Calculated properties

CaPdAl6 in P4/mmm
functional: DFT-r2SCAN
average volume per atom: 19.3 Å³/atom

V₂CuAl in P2₁/m
functional: DFT-r2SCAN
average volume per atom: 13.2 Å³/atom

Cs2PdPt2S4 in Fmmm
functional: r2SCAN+rVV10
average volume per atom: 26.1 Å³/atom

Cs₃FeS₃ in Cmce
functional: r2SCAN+rVV10
average volume per atom: 33.2 Å³/atom

Ba2Ir12Si7 in P-6
functional: DFT-r2SCAN
average volume per atom: 15.7 Å³/atom

orthorhombic silicon disulfide
functional: r2SCAN+rVV10
average volume per atom: 24.3 Å³/atom
measured: volume = 24.96 Å³/atom (diffraction)

Cs₂Cu(SeO₄)₂ in P1̄
functional: r2SCAN+U
average volume per atom: 21.1 Å³/atom

CuNiS₂ in I4̄2d
functional: DFT-r2SCAN
average volume per atom: 16.9 Å³/atom

CrAl₅ in R3̄c
functional: DFT-r2SCAN
average volume per atom: 14.8 Å³/atom

Cu₆SnWS₈ in P4̄m2
functional: DFT-r2SCAN
average volume per atom: 18.7 Å³/atom

Ca₃Au₂ in P4/mbm
functional: DFT-r2SCAN
average volume per atom: 27.0 Å³/atom

PdAuZn₅ in P4/mmm
functional: DFT-r2SCAN
average volume per atom: 15.8 Å³/atom

Tl₂MgBr₈ in C2/c
functional: r2SCAN+rVV10
average volume per atom: 32.5 Å³/atom

SrPu3V4O16 in P-4m2
functional: r2SCAN+U
average volume per atom: 14.3 Å³/atom

In₆Ga₃Br₁₄ in P3
functional: r2SCAN+rVV10
average volume per atom: 32.6 Å³/atom

CaNiAl6 in P4/mmm
functional: DFT-r2SCAN
average volume per atom: 18.3 Å³/atom

Rb₂LiGaBi₂ in Ibam
functional: r2SCAN+rVV10
average volume per atom: 33.6 Å³/atom

Ca₂Cu₂Si₃ in Cmcm
functional: DFT-r2SCAN
average volume per atom: 17.9 Å³/atom

Hf₄IrBi₂ in I4/mcm
functional: DFT-r2SCAN
average volume per atom: 23.4 Å³/atom

CoFeRhO₄ in P4₁22
functional: r2SCAN+U
average volume per atom: 10.9 Å³/atom

TiTaPdCu in P4mm
functional: DFT-r2SCAN
average volume per atom: 15.2 Å³/atom

BaPdZn2 in R-3m
functional: DFT-r2SCAN
average volume per atom: 24.1 Å³/atom

FrBa₂Ni₂F₉ in R3m
functional: r2SCAN+U
average volume per atom: 15.3 Å³/atom

TlAgZrTeSeS in P2₁/m
functional: r2SCAN+rVV10
average volume per atom: 25.5 Å³/atom

C16H18ClNO2 in P21
functional: r2SCAN+rVV10
average volume per atom: 9.2 Å³/atom

ZrTi₂Ir₃ in P4/mmm
functional: DFT-r2SCAN
average volume per atom: 15.7 Å³/atom

V4Rh5As5 in I-4
functional: DFT-r2SCAN
average volume per atom: 16.9 Å³/atom

Fr₂CuAsS₄ in P1̄
functional: r2SCAN+rVV10
average volume per atom: 28.8 Å³/atom

CsRb₂PtO₄ in Immm
functional: DFT-r2SCAN
average volume per atom: 21.5 Å³/atom

TcI₃Br in P2₁/m
functional: r2SCAN+rVV10
average volume per atom: 33.4 Å³/atom

MgIn₁₂Sn₃ in P4/mmm
functional: DFT-r2SCAN
average volume per atom: 26.1 Å³/atom

BeInF₅ in C2/c
functional: DFT-r2SCAN
average volume per atom: 13.5 Å³/atom